CeCmO4 (#123) by r²SCAN => volume per atom 13.2 A^3/atom
TaPtAl (#216) by HSE06 => magnetization M 0.00 μB per atom
barium sulphate (#62) by r²SCAN+rVV10 => volume per atom 14.2 A^3/atom; vs lab value: volume = 14.45 Å³/atom (diffraction)
Sn2TeSe (#26), temperature: 600, bands: hse06, carriers: electrons, doping: 19 by r²SCAN's bands fitted to HSE06's (with spin-orbit coupling) => E_g of the adopted band structure in HSE06 with spin-orbit interaction 0.70 eV
CuPN2 (#119) by r²SCAN => volume per atom 10.6 A^3/atom
BaS8 (C2), element: Ba by r²SCAN, harmonic => lowest Γ-point optical phonon frequency (r2SCAN, negative if imaginary) 37 cm⁻¹, frequency of the top phonon branch at Γ at the r2SCAN level, ignoring LO-TO splitting 480 cm⁻¹, DFT (r2SCAN) frequency of the lowest-lying period-doubling lattice mode (imaginary taken as negative) 14 cm⁻¹, largest imaginary phonon frequency (r2SCAN, given as negative, 0 if none) 0 cm⁻¹, highest r2SCAN phonon frequency 482 cm⁻¹, mean phonon wavenumber at the r²SCAN level 210 cm⁻¹
Ga4Ge3SiSe4 (P-3m1) by r²SCAN+D4 => magnetization M 0.00 μB per atom
Ti3Ni20P6 (Fm-3m) by r²SCAN => degree of current spin polarization (negative when minority-spin dominated) 0.00 %, ω_p,min over all directions 1.53 eV, maximum plasma frequency over all directions 1.53 eV, product of bulk resistivity and electron mean free path 28.5 10⁻¹⁶ Ω m², best-axis ρλ product 28.5 10⁻¹⁶ Ω m², resistivity–mean free path product along the least favorable axis 28.5 10⁻¹⁶ Ω m²
Mg3Zr4N7 (#12) by r²SCAN+rVV10, for the best-conducting or the mean polarisation => lowest plasmon excitation energy (polarization-averaged or polarized along the best-conducting direction) 1.35 eV
Zn2GaAl (R-3m) by r²SCAN+rVV10 => volume per atom 15.4 A^3/atom
RbLiHgTe2 (Pnma), (011) surface by r²SCAN+rVV10 => surface energy σ 0.36 J/m^2
Mg4SnW2O12 (#148) by r²SCAN (remark: without LO-TO splitting) => highest optical phonon frequency at Γ 838 cm⁻¹
NaZn2(HPO4)(PO4) (P-1) by the Bethe-Salpeter equation (on r²SCAN's bands, from G0W0's gap) => theoretical energy of the lowest optically active exciton (with E_g from G0W0) 7.04 eV
Sc3Zn2Al6Ge (#47) by r²SCAN => room-temperature resistivity 11.3 micro-ohm cm
TiTc2Te (#225) by r²SCAN => volumetric mass density 9.92 g/cm^3, cohesive energy (E_coh) 5.13 eV atom⁻¹, density of states at the Fermi level 0.083 per eV per atom
FeSb2C6O6F12 (P4/mnc) by r²SCAN+U+rVV10 => K_0 17 GPa
AgCd3 (P-6m2) by r²SCAN => degree of current spin polarization (negative when minority-spin dominated) 0.00 %, ω_p,min over all directions 7.72 eV, maximum plasma frequency over all directions 7.77 eV, product of bulk resistivity and electron mean free path 11.8 10⁻¹⁶ Ω m², best-axis ρλ product 11.3 10⁻¹⁶ Ω m², resistivity–mean free path product along the least favorable axis 13.0 10⁻¹⁶ Ω m²
Ge2Te3 (#164) by rev-vdW-DF2 => volumetric mass density 6.36 g/cm^3, signed distance to the hull of all other phases (positive above) 50 meV per atom, density of states at the Fermi level 0.46 per eV per atom
BaCaSn2Te2O12 (#4) by HSE06 => theoretical band gap 3.47 eV
TmMg7Pd8Sn8 (#216) by the free ion's multiplets => theoretical free-ion effective moment per f ion at 300 K 7.6 μB
Cs4Mg3Br4Cl6 (I4/mmm) by r²SCAN => magnetization M 0.00 μB per atom
Nb3C2N (P-3m1), (01-12) surface by r²SCAN => surface energy σ 1.42 J/m^2
LuCo2Si2 (#129) by r²SCAN => smallest principal value of the phonon-limited resistivity tensor at 300 K 40.75 micro-ohm cm
Ti8C6N (Fm-3m) by r²SCAN => magnetization M 0.00 μB per atom